Computed values

* TaWSi₄ [C2/m], [100] axis strained uniaxially by +3%: GGA-PBEsol calculated E_gap 0.00 eV
* t-zirconia, under biaxial strain of -3.6% in the (110) plane, other dimensions fixed: BLYP calculated Eg (direct) 4.010 eV [observed: ZrO2 (tetragonal, P42/nmc): smallest direct gap 5.87 eV (film, nanostructure, 5 nm layers in Al2O3 nanolaminate, Al2O3 absorption subtracted, optical transmission and reflection)]
* In₂AlGaN₄ [P3m1], [112̄0] axis strained uniaxially by +1.6%: PBE0@PBE calculated Eg (direct) 2.313 eV
* gray selenium (Se): HSE calculated Eg (direct) 1.147 eV [observed: smallest direct gap 1.95 eV (at an unstated temperature)]
* SrCaRu2O6 [Amm2], -2% uniaxial strain along [010]: GGA-PBEsol average volume per atom 11.3 Å3/atom
* gray tin (tin): LDA DOS near EF (about ±0.2 eV) 0.029 states/eV per atom, Voigt–Reuss–Hill shear modulus 27.81 GPa, Young's modulus (Voigt–Reuss–Hill average) 69.35 GPa, elastic stiffness c11 72.33 GPa, elastic stiffness c12 32.37 GPa, elastic stiffness c44 34.71 GPa [observed: C11 69 GPa (cubic, single crystal), C12 33 GPa (inelastic neutron scattering data), C44 36.2 GPa (gray tin); Sn (I41/amd): shear modulus 19 GPa (single crystal), Young's modulus 55 GPa (polycrystal, rolled)]
* PZT 50/50 [I4/m]: r²SCAN (remark: doubtful) electron effective mass 0.85 m0
* Mn₆IrFeN₂ [Fm3̄m], (001)-plane biaxial strain: -1.2%: PW91 calculated E_gap 0.00 eV
* SnPtSe₄ [P2/m], (100)-plane biaxial strain: -0.5%: r2SCAN+D3(BJ) distance from tin to the furthest atom in its first coordination sphere 2.700 Å, relative change in the (100) interplanar spacing 0.715 %
* Ta₈N₅ [Cmmm]: GGA-PBE formation energy -0.86 eV/atom
* TiIn [P4/mmm], at the lattice parameters of TiAl: GGA-PBE min. optical phonon freq. at Γ (imag. as negative) 213.1 cm^-1
* zinc-blende GaP [F-43m], on the lattice of AlP: HSE06@PBE calculated E_gap 2.29 eV [observed: unstrained GaP (zincblende, F-43m): band gap 2.25 eV (300 K)]
* ZrNbCN [P4/mmm], under biaxial strain of +1% in the (001) plane, other dimensions fixed: GGA-PBE calculated E_gap 0.00 eV
* Fe3Pd7Ga4 [R3]: GGA-PBE average volume per atom 14.8 Å3/atom
* Mn2SeSO8 [Amm2]: LDA (remark: doubtful: it includes the strain energy of another functional's geometry) formation energy -1.36 eV/atom
* Nb₂AsP [Imm2]: PET-OMAD-S (machine-learned potential) average volume per atom 16.4 Å3/atom